Calculated properties

orthorhombic cadmium orthosilicate in Fddd, #70; revPBE, Reuss's bound, as under hydrostatic pressure; incompressibility 88 GPa; vs experimental value: bulk modulus 119.2 GPa (single crystal, 298 K, single-crystal X-ray diffraction in a diamond-anvil cell to 9.51 GPa)